[PBEsol] Cs2Li4LaAcAs4 (C2/m): atomic volume = 27.1 A^3/atom
[PBEsol] intermetallic SrCa2Zn (P4mm): atomic volume = 34.1 A^3/atom
[r²SCAN] intermetallic HgRhNiIn (F-43m), in the MgRhNiIn lattice: frequency of the lowest Γ-point optical mode (negative values denote imaginary frequencies) = 141.5 cm⁻¹
[PET-MAD-S 1.6 (machine-learned potential)] AlB4N5 (I-4m2): heat of formation = -1.22 eV/atom
[HSE06] BaGeTeO6 (P-6c2): calculated minimum direct band gap = 5.228 eV
[PET-MAD-S 1.6 (machine-learned potential)] LaScRhSi2 (I-4m2): atomic volume = 19.6 A^3/atom
[BLYP] silver cadmium gallium telluride AgCdGaTe3 (P1): atomic volume = 36.1 A^3/atom
[PBEsol] chalcopyrite ZnGeP2 (I-42d): atomic volume = 19.6 A^3/atom [experiment: volume 20.05 Å³/atom (diffraction)]
[v2-sregTM] CdBe7S5Se3 (P3m1), +1.5% (0001) biaxial strain: calculated band gap = 2.26 eV
[r²SCAN] L10 VIr (P4/mmm): N(E) within ~0.2 eV of EF = 1.035 states/eV per atom, average Fermi velocity = 4.553 10⁵ m/s
[SG4] Ge3Si2C (P3m1), -0.5% (10-10) biaxial strain: N(E) within ~0.2 eV of EF = 0.106 states/eV per atom, strain energy = 0.590 meV atom⁻¹, direction-averaged in-plane stress σip (positive for tension) = -1.009 GPa
[HSE06] ruthenium aluminum silicide Ru2AlSi2 (P-3m1): N(E) within ~0.2 eV of EF = 0.447 states/eV per atom
[vdW-DF-C09] PbCO2Cl (C2/m), -2% (010) biaxial strain: calculated minimum direct band gap = 2.794 eV
[PBEsol] molybdenum tantalum carbide MoTaC2 (P63/mmc): resistivity ρ at 300 K = 29.8 μΩ·cm
[r²SCAN] LuCdPO (R-3m): heat of formation = -1.85 eV/atom
[PBEsol] intermetallic BaAg5 (F-43m): heat of formation = -0.10 eV/atom